Simulation summary

- MgZn3C4N8 [R-3m, #166]: HSE06 atomic volume 10.8 Å3/atom
- TaNbW4Mo10 [P4/mmm, #123]: PET-OMAD-S (machine-learned potential) atomic volume 15.7 Å3/atom
- tetragonal calcium titanate [I4/mcm, #140]: rigid-ion Morse (force field) atomic volume 11.3 Å3/atom; vs experiment: volume = 11.76 Å³/atom (298 K, diffraction)
- Ba2ScO4 [I4/mmm, #139]: GGA-PBEsol atomic volume 16.1 Å3/atom
- ScCu4P2 [R-3m, #166]: r2SCAN+rVV10 atomic volume 13.2 Å3/atom
- CaAuAlGe [R3m, #160]: PET-MAD-S 1.6 (machine-learned potential) atomic volume 21.7 Å3/atom
- Mn2Fe4Co [C2, #5]: SevenNet-0 (machine-learned potential) (remark: doubtful: it relaxed to a cell whose proportions differ from the given one's by over 8%) atomic volume 10.8 Å3/atom
- Sc8Cd3Ag [C2/m]: GGA-PBEsol atomic volume 21.8 Å3/atom
- Mg4Au6InHg [P2/m, #10]: GAM atomic volume 19.6 Å3/atom
- TiIrRh2 [P4/mmm, #123]: optPBE-vdW atomic volume 14.5 Å3/atom
- Cd3Zn2Se5 [Cm]: HISS atomic volume 26.0 Å3/atom
- Sc3NO3 [P21/m]: r2SCAN+D3(BJ)-ATM atomic volume 11.4 Å3/atom
- YMn3AlGa3O12 [R-3]: HSE06 (remark: not the ground state) atomic volume 9.7 Å3/atom
- Hf6Re2WPt3 [Cmmm, #65]: GGA-PBEsol atomic volume 17.5 Å3/atom
- Ta5Au [Cmmm]: SevenNet-l3i5 (machine-learned potential) atomic volume 18.3 Å3/atom
- half-Heusler MnPtSn [F-43m, #216]: r2SCAN+rVV10 atomic volume 19.6 Å3/atom; vs experiment: volume = 20.47 Å³/atom (diffraction)